Formula, Symmetry, System, Theory, Result, observed
ordered Zr0.5Ti0.5Nb2, "P-3m1, #164", -, r2SCAN meta-GGA, "logarithmic average phonon frequency ω_log in r2SCAN 13.1 meV; λL (clean limit, r2SCAN) 67 nm; coherence length ξ of the defect-free superconductor calculated with the r2SCAN functional 12 nm; spread of SC gap Δ(k) over the FS, r2SCAN 18 %; r2SCAN product λ⟨ω²⟩ of EPC constant and mean square phonon frequency 310 meV²", -
LaPd3Ga2, P6mm, -, r2SCAN meta-GGA, E_form -0.84 eV per atom, -
β-MoB, Cmcm, -, r2SCAN meta-GGA, average volume per atom 10.3 Å^3/atom, MoB (I41/amd): volume = 10.23 Å³/atom (diffraction)
Ni4BeB4, "C2/c, #15", -, "a learned potential, quasi-harmonic to first order, on a structure that the potential relaxed and DFT didn't", orientationally averaged coefficient of linear thermal expansion α at 300 K from a machine-learned interatomic potential 9.4 ppm/°C; mean linear thermal expansion coefficient from 300 to 1000 K predicted by a machine-learning potential 11.2 ppm/°C; MLIP-predicted mode-averaged Gruneisen parameter at T = 300 K 1.67; thermal pressure coefficient at 300 K from a machine-learning potential 6.50 MPa/K, -
Na2GeWN4, "Pmn21, #31", temperature: 300, "Boltzmann equation in PET-MAD, on a structure that the potential relaxed and DFT didn't", "average κL at 300 K (MLIP, BTE) 14.71 W/mK; BTE-calculated κ_latt in the direction of easiest heat flow at 300 K (ML interatomic potential) 25.58 W/mK; Boltzmann-transport lattice thermal conductivity κl along the poorest-conducting direction at 300 K from a machine-learned force field 4.95 W/mK; κph anisotropy ratio (max/min, 300 K, MLFF + BTE) 5.17; isotopically pure mean κL at 300 K (MLIP, BTE) 14.87 W/mK; mean ratio of phonon linewidth to phonon frequency at 300 K from the Boltzmann equation with MLIP force constants 1.4 %", -
HfNbP, Pnma, -, "r2SCAN, from the optical spectrum", plasma frequency of the conduction electrons 3.44 eV, -
Zn4P2Se, "I-4m2, #119", "gap: HSE06, wavelength: 589, thickness: 500", r2SCAN meta-GGA, calculated Kane energy parameter of the lowest vertical band-to-band transition 1.86 eV, -
RbCaLu(CN2)F4, Pnma, -, HSE06 hybrid DFT, calculated smallest direct gap 5.61 eV, -
SrBi2Po4, "R-3m, #166", -, HSE06 with spin-orbit coupling, "bandgap calculated using HSE06 with SOC 0.00 eV; E_inv (HSE06, negative for inverted bands) -0.66 eV; topological bandgap Eg,topo (HSE06) 0.00 eV", -
NiHfS2, "R3m, #160", -, r2SCAN+rVV10, E_form -1.20 eV per atom, -
Li4Be2P2S, "I4/mmm, #139", -, r2SCAN meta-GGA, net spin moment 0.00 Bohr magnetons per atom, -
NaVB4, "P6/mmm, #191", -, r2SCAN meta-GGA, average volume per atom 9.4 Å^3/atom, -
ordered TeI0.5Cl0.5, "C2/m, #12", -, HSE06+D3, average volume per atom 31.4 Å^3/atom, -
Pb2MgWO6, "Fm-3m, #225", -, HSE06 hybrid DFT, average volume per atom 12.6 Å^3/atom, Pb2MgWO6 (Pnma): volume = 12.90 Å³/atom (diffraction)
Cu2ZrGa, "Fm-3m, #225", -, DFT (PBE), average volume per atom 15.2 Å^3/atom, -
Ti3SnC, "Pm-3m, #221", -, r2SCAN+rVV10, largest site-resolved magnetic moment 0.41 μ_B; saturation magnetisation μ_0M_s 0.00 T; magnitude of the spin polarization at the Fermi level 0.0 %; ferromagnetic stabilization energy relative to the lowest competing magnetic order -11 meV per magnetic atom, -